r2SCAN run on W₈O₂₅ (P-4) finished: mass per unit volume = 5.76 g/cm3, decomposition energy ΔE_d (compound minus competing phases) = 23 meV atom⁻¹, cohesive energy of the solid = 6.30 eV atom⁻¹
r2SCAN run on (101)-oriented ordered TiGa₀.₅Al₀.₅ surface (P4/mmm) finished: work function Φ = 4.01 eV
HSE06+D3 run on GeS₂ (Ibam) finished: average volume per atom = 24.7 A^3/atom [expt.: GeS2 (I-42d): volume = 22.88 Å³/atom (diffraction)]
r2SCAN run on KLiCuTaS₄ (Ama2) finished: mass per unit volume = 3.45 g/cm3, decomposition energy ΔE_d (compound minus competing phases) = 25 meV atom⁻¹, cohesive energy of the solid = 4.46 eV atom⁻¹
HSE06 run on LaZnSbO (P4/nmm) finished: net magnetic moment μ = 0.00 μ_B/atom
r2SCAN run on Mg₅Tl₂In₁₂Si₅As₄P₂₀ (I-42m) finished: bulk modulus = 67 GPa
r2SCAN+rVV10 run on beta-BaZn₂As₂ (I4/mmm) finished: modulus of elasticity in shear = 30 GPa, tensile modulus = 77 GPa
r2SCAN run on (221)-oriented YNi₄Si surface (Cmmm), treated as non-magnetic finished: surface energy γ = 2.05 J m⁻²
HSE06 with spin-orbit coupling run on Zn₃BeTe₄ (Cmcm) finished: offset of the lowest direct bandgap above the fundamental bandgap (HSE06 hybrid functional with spin–orbit interaction) = 0.25 eV, HSE06 band gap reduction due to spin-orbit coupling = 0.27 eV
r2SCAN run on MgTiON (P4/nmm) finished: net magnetic moment μ = 0.00 μ_B/atom
r2SCAN run on ReCo₃Ni₂ (P-62m) finished: modulus of elasticity in shear = 109 GPa, tensile modulus = 287 GPa
r2SCAN run on Ni5Ir2Zn (P4/mmm) finished: formation energy from the elements = -0.01 eV atom⁻¹
r2SCAN+rVV10 run on ordered Hg₀.₅Cd₀.₅Te (I-42d) finished: mass per unit volume = 6.81 g/cm3, decomposition energy ΔE_d (compound minus competing phases) = 5 meV atom⁻¹, cohesive energy of the solid = 2.10 eV atom⁻¹
r2SCAN run on ScGaAl2O6 (Pna21) finished: hydrogenic donor ionization energy E_D = 49.8 meV, effective donor Bohr radius a_D = 10.6 Å, static dielectric constant for point-charge screening = 13.5
r2SCAN+rVV10 run on Nb₃Mo₁₈Tc₄S₄₇ (P3) finished: formation energy from the elements = -0.95 eV atom⁻¹
BEEF-vdW, on RPBE's structures run on (01-12)-oriented Ag₈BeAl₇O₁₆ surface (R-3m), slab: large finished: adsorption energy ΔE_O calculated with the BEEF-vdW functional = 2.44 eV, BEEF-vdW adsorption energy of OOH = 4.20 eV, difference in adsorption energies (O minus OOH) at the BEEF-vdW level = -1.76 eV